At the PBE+U level, monoclinic Na3CrB2O6 (P21/c, monoclinic) shows a lattice constant a of 5.134 Å, a lattice constant b of 5.966 Å, a lattice constant c of 10.12 Å and a β of the conventional cell of 120.1 °.
At the r²SCAN level, monoclinic In2GeSiO7 (Cm, monoclinic) shows a lattice constant a of 6.656 Å, a lattice constant b of 8.746 Å, a lattice constant c of 4.838 Å, a density of 5.341 g/cm³ and a mean distance to the nearest neighbour of 1.757 Å.
According to GGA-PBE, monoclinic FeAs2P2 (C2/c, monoclinic) has a lattice constant a of 5.311 Å, a lattice constant b of 10.81 Å, a lattice constant c of 6.374 Å and a β of the conventional cell of 114.3 °.
According to GGA-PBE, trigonal MgCd3Zn2O6 (P3m1, trigonal) (P3m1 ordered phase, 25% dissimilar pairs) has a lattice constant a of 3.446 Å, a lattice constant c of 17.06 Å, a density of 5.570 g/cm³ and a mean distance to the nearest neighbour of 2.061 Å.
At the GGA-PBE level, monoclinic Pd2Ni2SiGe3 (Pm, monoclinic) shows a lattice constant a of 5.642 Å, a lattice constant b of 3.471 Å, a lattice constant c of 6.045 Å, a density of 8.082 g/cm³, a mean distance to the nearest neighbour of 2.393 Å and a β of the conventional cell of 90.34 °.
At the GGA-PBEsol level, Hf4CrN5 (I4/m) (-2% biaxial strain in the (001) plane) shows a lattice constant a of 6.846 Å, a lattice constant c of 4.492 Å, a density of 13.19 g/cm³, a mean distance to the nearest neighbour of 2.137 Å, a shortest distance from Hf to its first shell of neighbours of 2.133 Å and a longest distance from Hf to its first shell of neighbours of 2.247 Å.
According to GGA-PBEsol, Sn4GeSi7 (Pm) has a lattice constant a of 7.131 Å, a lattice constant b of 4.125 Å, a lattice constant c of 10.01 Å, a density of 4.196 g/cm³, a mean distance to the nearest neighbour of 2.430 Å and a β of the conventional cell of 90.45 °.
According to GGA-PBEsol, Ca2CoAg (P4/mmm) (-1% biaxial strain in the (001) plane) has a lattice constant a of 3.407 Å, a lattice constant c of 7.298 Å, a density of 4.842 g/cm³, a mean distance to the nearest neighbour of 2.968 Å, a shortest distance from Ag to its first shell of neighbours of 3.140 Å and a longest distance from Ag to its first shell of neighbours of 3.649 Å.
According to PBE+D3(BJ), 2H-WSe2 (P63/mmc, hexagonal) ([0001] axis strained uniaxially by -2.4%) has a lattice constant a of 3.286 Å, a lattice constant c of 12.48 Å, a density of 9.723 g/cm³, a mean distance to the nearest neighbour of 2.533 Å, a shortest distance from Se to its first shell of neighbours of 2.533 Å and a longest distance from Se to its first shell of neighbours of 2.533 Å. When unstrained WSe2 (2H hexagonal, P63/mmc) is measured, a = 3.282, c = 12.96 Å (quoted from earlier work). When unstrained WSe2 (P63/mmc) is measured, the density is 9.2 g/cm³.
According to GGA-PBEsol, trigonal HfTi2N3 (P-3m1, trigonal) ([0001] axis strained uniaxially by -1%) has a lattice constant a of 3.068 Å, a lattice constant c of 7.349 Å, a density of 8.769 g/cm³, a mean distance to the nearest neighbour of 2.140 Å, a shortest distance from N to its first shell of neighbours of 2.114 Å and a longest distance from N to its first shell of neighbours of 2.195 Å.
According to GGA-PBEsol, Si3GeSn2 (Cm) has a lattice constant a of 21.32 Å, a lattice constant b of 4.127 Å, a lattice constant c of 7.166 Å, a density of 4.403 g/cm³, a mean distance to the nearest neighbour of 2.457 Å and a β of the conventional cell of 109.4 °.
According to GGA-PBE, orthorhombic Pb2Hf2N3F3 (Pmmm, orthorhombic) has a lattice constant a of 4.111 Å, a lattice constant b of 4.244 Å, a lattice constant c of 8.714 Å, a density of 9.506 g/cm³, a mean distance to the nearest neighbour of 2.272 Å and a shortest distance from Hf to its first shell of neighbours of 2.037 Å.
According to GGA-PBE, Cd3SSeTe (Imm2) (+2% biaxial strain in the (001) plane) has a lattice constant a of 4.519 Å, a lattice constant b of 4.521 Å, a lattice constant c of 18.11 Å, a density of 5.168 g/cm³, a mean distance to the nearest neighbour of 2.685 Å and a shortest distance from Te to its first shell of neighbours of 2.835 Å.
At the GGA-PBE level, L12 Fe3Ga (Pm-3m, cubic) (spin-polarized, FM) shows a lattice constant a of 3.669 Å, a density of 7.975 g/cm³ and a mean distance to the nearest neighbour of 2.595 Å. As measured, Fe3Ga (Pm-3m) has a = 3.701 Å (diffraction).
According to r²SCAN, AuBiTeSe (R3m) has a lattice constant a of 4.277 Å, a lattice constant c of 20.02 Å, a density of 9.621 g/cm³ and a mean distance to the nearest neighbour of 2.918 Å.
According to GGA-PBEsol, orthorhombic Sn2GeSiO8 (Cmmm, orthorhombic) ([001] axis strained uniaxially by +2.4%) has a lattice constant a of 6.295 Å, a lattice constant b of 6.458 Å, a lattice constant c of 6.167 Å, a density of 6.175 g/cm³, a mean distance to the nearest neighbour of 1.868 Å and a shortest distance from Ge to its first shell of neighbours of 1.843 Å.